First-principles data

PET-OMat-S (machine-learned potential) run on VPdPt (Fmm2) finished: volume = 14.6 A^3/atom
PBEsol run on Ba4Sn3Ge9 (Cm), uniaxially strained by +1.6% along [001] finished: volume = 25.4 A^3/atom
PBEsol run on FeBi2O6 (Pnnm), at p = 10 GPa finished: volume = 12.7 A^3/atom
SOGGA run on Mg2ZrCu4Ge (P4/mmm) finished: volume = 15.0 A^3/atom
PET-OMat-S (machine-learned potential) run on LuS2 (P21/c) finished: volume = 19.0 A^3/atom
BLYP+D3(BJ) run on ZnSiO3 (R3c) finished: volume = 8.6 A^3/atom; vs measured: ZnSiO3 (C2/c): volume = 11.05 Å³/atom (diffraction)
BEEF-vdW run on SrTa2O6 (C2/m) finished: volume = 15.3 A^3/atom; vs measured: SrTa2O6 (Pnma): volume = 13.12 Å³/atom (diffraction)
HSE06 run on K2LiGaF6 (Fm-3m), at p = 2.5 GPa finished: volume = 12.3 A^3/atom
r2SCAN run on CsSnI2Br (Pmmm), started as Pmmm finished: volume = 44.3 A^3/atom
PET-OMAD-S (machine-learned potential) run on In4NP2As (Pm) finished: volume = 23.2 A^3/atom
SevenNet-l3i5 (machine-learned potential) run on MgMnMo2O8 (P2), +0.5% biaxial strain in the (010) plane finished: volume = 11.7 A^3/atom
HSE06 run on orthorhombic WO3 (Pbcn), uniaxially strained by +3.6% along [001] finished: volume = 14.0 A^3/atom; vs measured: unstrained WO3 (P21/c): volume = 13.24 Å³/atom (diffraction)